Calculated properties

| Compound | Symmetry | Case | Functional | Remark | Result | measured |
|---|---|---|---|---|---|---|
| Al3As2P | Imm2, no. 44 | - | N12 | - | bulk modulus 81 GPa | - |
| MgLaCuAu | R3m, no. 160 | - | N12 | - | average volume per atom 22.0 Å³ per atom | - |
| RbCdInBr6 | P312, no. 149 | - | PBEsol | - | lowest zone-centre optic mode frequency (negative when imaginary) 32.35 cm⁻¹; direction-averaged optical dielectric constant 3.302; long-wavelength refractive index n_∞ averaged over polarisation directions 1.817; double refraction (n_e − n_o) -0.175 | - |
| Ta2W2Al | I4/mmm, no. 139 | - | PBEsol | - | DOS near E_F (about ±0.2 eV) 0.767 states/eV per atom; isotropic shear modulus μ (Hill approximation) 89.30 GPa; Young's modulus E in the Hill approximation 236.0 GPa; single-crystal elastic constant C11 304.6 GPa; single-crystal elastic constant C12 204.3 GPa; single-crystal elastic constant C13 156.5 GPa | - |
| GdCu2In | Fm-3m, no. 225 | - | HSE12s | without LO-TO splitting | ω_max(Γ) 156 cm⁻¹ | - |
| BeSe | P42/mnm, no. 136 | uniaxial [001] strain of -2% | r2SCAN | - | average volume per atom 17.9 Å³ per atom | - |
| Ti3TaIr2 | Cmmm | - | r2SCAN | - | DOS near E_F (about ±0.2 eV) 0.511 states/eV per atom; free-carrier plasma energy averaged over all directions 3.963 eV; direction-averaged ρλ 14.76 10⁻¹⁶ Ω m² | - |
| WAlS4 | Cmmm, no. 65 | - | SOGGA | - | average volume per atom 18.4 Å³ per atom | - |
| Al5N2P2As | R3m, no. 160 | uniaxial [1-100] strain of -2% | r2SCAN | - | avg. transverse strain ε_T 0.543 % | - |
| rutile SnO2 | - | under biaxial strain of -3.6% in the (100) plane | rigid-ion Morse (force field) | - | average volume per atom 11.5 Å³ per atom | unstrained SnO2 (P42/mnm): volume = 11.91 Å³/atom (diffraction) |
| Zr2Pt2GePb | R3m, no. 160 | - | PBEsol | - | Debye temperature Θ_D from the average sound velocity 280.2 K | - |
| PtS | P42/mmc | -1.5% uniaxial strain along [100], other dimensions held | WC | - | lowest zone-centre optic mode frequency (negative when imaginary) 105.6 cm⁻¹ | - |
| NiAl | Pmmn, no. 59 | - | PBEsol | - | a 2.696 Å; unit-cell edge length b 3.592 Å; cell parameter along the c axis 5.036 Å; ρ_calc 5.833 g/cc; mean nearest-neighbor separation 2.442 Å | NiAl (Pm-3m): density = 5.88 g/cm³ |
| Fe3Si | Fm-3m | -1.2% uniaxial strain along [110] | r2SCAN | without LO-TO splitting | ω_max(Γ) 355 cm⁻¹ | - |
| BaZrP2O8 | P-3m1 | - | HSE06 | doubtful: two programs disagree under PBEsol | computed E_g^dir 5.864 eV | - |
| SrCaNI | P-3m1, no. 164 | under biaxial strain of -1.5% in the (0001) plane | PBE0+SOC | - | computed band gap 3.67 eV | - |